DFT results

Al5BN6 (R3, no. 146)
functional: PBE0@PBE
theoretical VBM–CBM gap: 6.44 eV

Hf2Ti7 (Amm2, no. 38), +1% uniaxial strain along [100]
functional: PBE
theoretical VBM–CBM gap: 0.00 eV

CoGeNiSi (P2_1, no. 4), +3% biaxial strain in the (010) plane, other dimensions held
functional: PBEsol
theoretical VBM–CBM gap: 0.00 eV

ordered Ta1.5Nb0.5O5 (Pm, no. 6)
functional: PBE
theoretical VBM–CBM gap: 1.92 eV

LiNbO2 (P-6m2)
functional: PBEsol
theoretical VBM–CBM gap: 0.00 eV

AlMoN2 (P-3m1, no. 164), on the lattice of CrMoN2
functional: rSCAN
theoretical VBM–CBM gap: 0.00 eV

CdSSeZn (P3m1, no. 156), +0.75% biaxial strain in the (0001) plane
functional: HSE06@PBE
theoretical VBM–CBM gap: 1.67 eV
expt.: Cd0.5Zn0.5S0.5Se0.5 (wurtzite, P63mc): band gap 2.43 eV (film, 300 K, optical transmission)

lithium hexafluorohafnate (P-31m, no. 162)
functional: HSE06@PBE
theoretical VBM–CBM gap: 10.25 eV

Si5Ge3 (P-43m), at 2 GPa
functional: GW (G0W0 from PBE)
theoretical VBM–CBM gap: 0.88 eV

cubic perovskite PbSnO3 (Pm-3m)
functional: HSEsol
theoretical VBM–CBM gap: 2.48 eV
expt.: PbSnO3 (Fd-3m): band gap 2.8 eV (powder, UV-vis diffuse reflectance)

B3 beryllium sulphide
functional: HSE06
theoretical VBM–CBM gap: 4.13 eV
expt.: band gap 5.5 eV

BiNaO2 (P6_3/mmc, no. 194)
functional: r2SCAN
theoretical VBM–CBM gap: 0.56 eV

AlBN2 (R3m, no. 160), -1% biaxial strain in the (0001) plane
functional: HSE06@PBE
theoretical VBM–CBM gap: 4.39 eV

Co3Ni (P2/m, no. 10), +1.5% uniaxial strain along [001]
functional: PBEsol
theoretical VBM–CBM gap: 0.00 eV

bromine trifluoride (Cmc2_1, no. 36), +1% biaxial strain in the (001) plane, other dimensions held
functional: HSE06@PBE
theoretical VBM–CBM gap: 3.78 eV

HfZr2NbO8 (R-3m)
functional: AM05
theoretical VBM–CBM gap: 0.00 eV